Computed values

Cs2TeBr4I2 (I4/mmm) by HSE06 hybrid DFT -> computed band gap 2.29 eV; vs experiment: Cs2TeBr4I2 (alloy, Fm-3m): optical gap 1.73 eV (300 K, UV-visible absorption onset)